When SiO2 (phase not stated) at ambient pressure is measured, the band gap is 9.0 eV (indirect). PBE+D3 predicts that fluorite-type SiO2 in Fm-3m (at 8 GPa) has a calculated VBM–CBM gap of 2.02 eV. In the lab, LaCoO3 (R-3c) shows a band gap of 0.6 eV (rhombohedral distorted perovskite). LDA (VWN) predicts that rhombohedral lanthanum cobaltite has a calculated VBM–CBM gap of 0.00 eV. revPBE gives LaCuAsCl in R3m (at the lattice parameters of LaCuPCl) a calculated VBM–CBM gap of 1.92 eV. DFT (LDA) predicts that intermetallic Ag2AuSn in P3m1 (at the lattice parameters of Ag2CuSn) has a calculated VBM–CBM gap of 0.00 eV. HSE06@PBE gives ordered Ba0.5Sr0.5ZrO3 in Pmm2 a calculated VBM–CBM gap of 5.16 eV. DFT-PBE predicts that LiCdPO4 in Pnma (uniaxially strained by -2.25% along [100]) has a calculated VBM–CBM gap of 3.47 eV. B3LYP gives TiPtSi in F-43m a calculated VBM–CBM gap of 2.09 eV. DFT-PBE gives Pt6Ge2Si in P-62m a calculated VBM–CBM gap of 0.00 eV.